{"compound": "Au3ZnAl2", "space_group": "P4/mmm", "method": "MACE-MPA-0 (machine-learned potential)", "lowest optical phonon at the zone centre (negative if imaginary) [cm⁻¹]": 35.03}
{"compound": "CrB-type SiZr", "method": "HSE06 hybrid DFT", "remark": "without LO-TO splitting", "top optical phonon [cm-1]": 404}
{"compound": "rhombohedral strontium lead fluoride (SrPbF6)", "space_group": "#148", "method": "DFT (PBEsol)", "bulk modulus [GPa]": 5}
{"compound": "monoclinic Al5As2Sb3", "space_group": "#8", "method": "MACE-MPA-0 (machine-learned potential)", "shear modulus (Hill average) [GPa]": 27.49, "Young's modulus (Hill average) [GPa]": 71.47, "Poisson's ratio (Hill average)": 0.300, "Vickers hardness (empirical estimate) [GPa]": 4.151, "longitudinal speed of sound in a polycrystal [km/s]": 4.907, "transverse speed of sound in a polycrystal [km/s]": 2.623}
{"compound": "NiAs-type CuSn", "method": "RPA@r2SCAN", "energy of formation [eV/atom]": 0.0}
{"compound": "tetragonal magnesium aluminum selenide (MgAl2Se4)", "space_group": "#111", "method": "rMGGAC", "computed smallest direct gap [eV]": 3.583}
{"compound": "rhombohedral cesium rubidium tin bromide (CsRbSn2Br6)", "space_group": "#155", "method": "WC", "remark": "doubtful: it includes the strain energy of another functional's geometry", "energy of mixing from CsSnBr3 and RbSnBr3 in the R-3c structure [meV/atom]": 0.953}
{"compound": "tetragonal FGdO", "space_group": "#129", "method": "DD-RSH-CAM", "computed band gap [eV]": 5.0}
{"compound": "orthorhombic magnesium nickel oxide (Mg2NiO3)", "space_group": "#71", "system": "uniaxial strain ε = -1.5% along [100]", "method": "DFT-LDA", "net moment [μB/atom]": 0.0}
{"compound": "monoclinic Ag2CO3", "system": "pressure: 5 GPa", "method": "r2SCAN meta-GGA", "lowest optical phonon at the zone centre (negative if imaginary) [cm⁻¹]": 21.10}
{"compound": "cubic vanadium cobalt sulfide (VCo3S4)", "space_group": "#215", "system": "fixed VCo3Se4 cell", "method": "DFT (PBEsol)", "lowest optical phonon at the zone centre (negative if imaginary) [cm⁻¹]": 121.0}
{"compound": "L12 CrNi3", "system": "uniaxial strain ε = +2% along [001]", "method": "LAK", "net moment [μB/atom]": 1.1}
{"compound": "LiTiCu4", "space_group": "F-43m", "system": "on the lattice of LiZrCu4", "method": "r2SCAN meta-GGA", "lowest optical phonon at the zone centre (negative if imaginary) [cm⁻¹]": 90.86}
{"compound": "hexagonal titanium selenide (TiSe2)", "space_group": "#186", "method": "r2SCAN+D3(BJ)", "lowest optical phonon at the zone centre (negative if imaginary) [cm⁻¹]": 22.37}
{"compound": "V3PdN", "space_group": "Pm-3m", "method": "PET-OMAD-S (machine-learned potential)", "remark": "without LO-TO splitting", "top optical phonon [cm-1]": 730}
{"compound": "orthorhombic Cu2S3Si", "space_group": "#36", "system": "(001)-plane biaxial strain: -3%", "method": "PBE0-1/3", "computed smallest direct gap [eV]": 3.853, "energy relative to the unstrained cell [meV/atom]": 16.55, "mean in-plane stress, positive in tension [GPa]": -5.120, "experiment": "unstrained Cu2S3Si (Cc): band gap 2.56 eV (powder)"}
{"compound": "tetragonal intermetallic Co2Ni3Ag", "space_group": "#123", "system": "biaxially strained by +1.5% in the (001) plane, cell otherwise fixed", "method": "SevenNet-0 (machine-learned potential)", "lowest optical phonon at the zone centre (negative if imaginary) [cm⁻¹]": 66.77}
{"compound": "RbNaCdF6", "space_group": "P312", "method": "DFT (PBEsol)", "remark": "doubtful: a missing or small moment may come from starting with too little spin, or none", "density of states within about 0.2 eV of the Fermi level [states/eV per atom]": 1.217}
{"compound": "tetragonal intermetallic TaMoCo6", "space_group": "#123", "method": "r2SCAN meta-GGA", "volume [Å³/atom]": 11}
{"compound": "monoclinic intermetallic Ta10VMo", "space_group": "#12", "method": "HSE06 hybrid DFT", "computed band gap [eV]": 0.0}
{"compound": "Ta3NbCo4Ge4", "space_group": "P-43m", "method": "rVV10", "volume [Å³/atom]": 16}
{"compound": "hexagonal intermetallic Sc3CoAl3Sn2", "space_group": "#189", "system": "fixed Sc3CoAl3Ge2 cell", "method": "r2SCAN meta-GGA", "resistivity from phonons at 300 K (in the basal plane) [μΩ cm]": 22.72, "resistivity from phonons at 300 K (along c) [μΩ cm]": 22.43, "electron-phonon coupling constant λ": 0.179, "electrons' mean free path at 300 K [nm]": 11.75}
{"compound": "Mn", "space_group": "R-3m", "system": "at 15 GPa", "method": "HSE06 hybrid DFT", "volume [Å³/atom]": 10, "experiment": "Mn (I-43m) at ambient pressure: volume 12.21 Å³/atom (298 K, diffraction)"}
{"compound": "monoclinic iron chromium sulfide (FeCr2S4)", "space_group": "#12", "system": "(001)-plane biaxial strain: -2.4%", "method": "r2SCAN meta-GGA", "longest distance from S to its first shell of neighbours [Å]": 2.413, "strain normal to the (001) plane [%]": 0.979}